We ran r2SCAN on Ge6Si5C3 in Cm ([001] axis strained uniaxially by -2%) and found that its volume is 16.5 Å³/atom.
When the Cu-Al compound Cu2Al in I4/mmm (fixed Ni2Al cell) is calculated with PBEsol, the elastic constant C44 is 154.2 GPa.
We ran PBEsol on the La-Au-Cu compound LaAuCu4 in F-43m and found that its calculated band gap is 0.00 eV.
When Sb2S2Se in R-3m is calculated with HSE03, the calculated band gap is 0.87 eV. Measurements on Sb2S2Se (alloy, Pnma) find a band gap of 1.42 eV (film, optical transmission).
We ran LDA on CdGaSbTe in R3m (remark: doubtful: it includes the strain energy of another functional's geometry) and found that its energy of formation is -0.21 eV/atom.
We ran MS-PBEl on barium cerium manganese oxide (BaCeMn2O6) in P4/mmm and found that its net moment is 0.80 μB/atom.
We ran PBEsol on niobium monosulfide (NbS) in P4/nmm and found that its energy of formation is -0.91 eV/atom.
We ran rev-vdW-DF2 on VPtS3Se in P3m1 (spins ferromagnetic) and found that its net moment is 0.17 μB/atom.
We ran r2SCAN on NiCuIn2 in P-6m2 and found that its density is 8.683 g/cm³, its mean distance to the nearest neighbour is 2.680 Å, its lattice constant a is 3.084 Å, its lattice constant c is 8.169 Å and its mean distance from the Ni site to its 12 nearest neighbours is 2.867 Å.
We ran PBEsol on Ga4AlN2As3 in R3m and found that its volume is 17.6 Å³/atom.
When ordered Sn0.75Ge0.25Se in R3m (+1% [0001] uniaxial strain, lateral dimensions fixed) is calculated with LDA, the energy relative to the unstrained cell is 0.482 meV/atom and the uniaxial stress, positive in tension is 0.589 GPa.
When rubidium nickel oxide (Rb4NiO4) in C2/m is calculated with PBEsol, the volume is 19.6 Å³/atom.
We ran HSE06+D3 on C8H18N2Se4 in C2/m (fixed C8H18N2S4 cell) and found that its calculated band gap is 2.23 eV.
When Sn2GeCdSe4 in Pm is calculated with AK13, the calculated band gap is 0.00 eV.
When C4H10 in P21/c is calculated with mTASK, the calculated smallest direct gap is 12.27 eV.
When Cu2HgGeSe3Te in Cm (+3.6% [010] uniaxial strain, lateral dimensions fixed) is calculated with PBEsol, the calculated band gap is 0.00 eV.
When the Mn-Rh-Cd compound MnRh2Cd4 in P4/mmm is calculated with HSE06, the net moment is 0.00 μB/atom.
We ran MACE-MPA-0+D3(BJ) (machine-learned potential) on Sn3ZrS3Se5 in Cm and found that its lowest optical phonon at the zone centre (negative if imaginary) is 22.68 cm⁻¹.
When Al7PSb6 in I-4m2 is calculated with HSE06, the volume is 27.9 Å³/atom.
We ran MVS on Se7O6F30 in R-3 and found that its mean electron mass is 1.96 m_e.
We ran PBEsol on CmO2 in Fm-3m (-1.5% biaxial strain in the (111) plane) and found that its volume is 12.6 Å³/atom.
We ran HSE06 on Nb7W6O30 in P3 and found that its volume is 13.2 Å³/atom.
We ran LDA on manganese platinum silicide (MnPt7Si2) in I4/mmm and found that its energy of formation is -0.55 eV/atom.
When the La-Co-Ni-Bi compound La9Co2NiBi3 in P-3m1 ([1-100] axis strained uniaxially by +2.4%) is calculated with r2SCAN, the lattice constant a is 7.665 Å, the lattice constant c is 9.312 Å, the density is 7.356 g/cm³, the mean distance to the nearest neighbour is 2.793 Å, the shortest distance from Co to its first shell of neighbours is 2.558 Å and the longest distance from Co to its first shell of neighbours is 2.869 Å.
When barium aluminum oxide (Ba2Al2O5) in P4/mmm is calculated with MACE-MPA-0 (machine-learned potential), the bulk modulus is 127 GPa.
We ran HSE06 on A15 Nb3Si in Pm-3n ([001] axis strained uniaxially by +2.4%) and found that its calculated band gap is 0.00 eV. Measurements on unstrained Nb3Si (Pm-3n) find a band gap of 0 eV (a metal, no gap).
When In5AlAs2P4 in P1 (-0.5% biaxial strain in the (010) plane) is calculated with PBEsol, the volume is 25.1 Å³/atom.
We ran r2SCAN on magnesium cadmium beryllium telluride (MgCdBe2Te4) in P3m1 and found that its volume is 28.3 Å³/atom.
When silver gold gallium oxide (AgAu3Ga4O8) in R-3m (fixed AgAu3In4O8 cell) is calculated with Hartree-Fock+SOC, the calculated band gap is 8.08 eV.
We ran PBEsol+D3 on carbon dioxide (CO2) in P42/mnm and found that its calculated band gap is 6.68 eV.
When 1T-niobium diselenide in P-3m1 ([0001], [11-20] shear strain component = +3%) is calculated with GFN1-xTB (tight binding), the density of states within about 0.2 eV of the Fermi level is 1.208 states/eV per atom, the mean Fermi velocity is 2.044 10⁵ m/s, the energy relative to the unstrained cell is 2.011 meV/atom and the shear stress is 1.238 GPa.
We ran vdW-DF3-opt1 on tantalum tungsten carbide (TaW2C) in Cmmm and found that its volume is 14.1 Å³/atom.